Simulation summary

formula & symmetry & functional & result & measured \\
\hline
D023 ZrAl3 & - & r²SCAN+D3 & length of lattice vector a 3.979 Å; lattice constant c 17.126 Å & a = 4.014, c = 17.32 Å (tetragonal) \\
MAX-phase Ti2AlN & - & HSE06+D3 & characteristic Debye temperature Θ 818 K & Debye temperature 600 K (211 MAX phase, diffraction) \\
K2Mn(SO4)2·2H2O & P-1, no. 2 & rev-vdW-DF2 & m_spin(Mn) 4.17 Bohr magnetons & - \\
RuIn3 & P42/mnm, no. 136 & RPBE & volume 24 Å3/atom & - \\
inverse spinel NiFe2O4 & Imma & LAK & volume 11 Å3/atom & - \\
B31 RhGe & - & HSE06+D3 & volume 14 Å3/atom & volume 15.01 Å³/atom (diffraction) \\
NaSb & P21/c, no. 14 & PBE & E_f -0.3 eV/atom & formation enthalpy -15.8 kcal/mol, or -0.343 eV/atom (monoclinic, 298 K) \\
K2Au2SnS4 & P-1, no. 2 & r²SCAN+D3 & calculated smallest valence-to-conduction band separation at the same k-point 2.29 eV & - \\
matlockite-type BaClF & P4/nmm & RPBE & E_f -3.2 eV/atom & - \\
ErVO4 & I41/amd & r²SCAN & bulk elastic modulus 150 GPa & bulk modulus 134 GPa (single crystal, single-crystal XRD in helium) \\
corundum-type Ti2O3 & - & B3LYP & m_spin(Ti) 0.58 Bohr magnetons & - \\
CsYTe3O8 & R-3, no. 148 & vdW-DF2 & calculated E_gap 3.3 eV & - \\
B2 YRh & Pm-3m, no. 221 & revTPSS & length of lattice vector a 3.398 Å & a = 3.409 Å \\
rutile-type FeF2 & - & PET-OMATPES (a learned potential that was trained on r²SCAN), at its own relaxed structure and not DFT's & volume 12 Å3/atom & volume 12.16 Å³/atom (diffraction) \\
tetragonal TlSe & I4/mcm & r²SCANh & length of lattice vector a 8.137 Å; lattice constant c 7.060 Å & a = 8.024 Å (B37) \\
CsSbSe2 & P21/c & HSEsol & volume 35 Å3/atom & volume 35.65 Å³/atom (diffraction) \\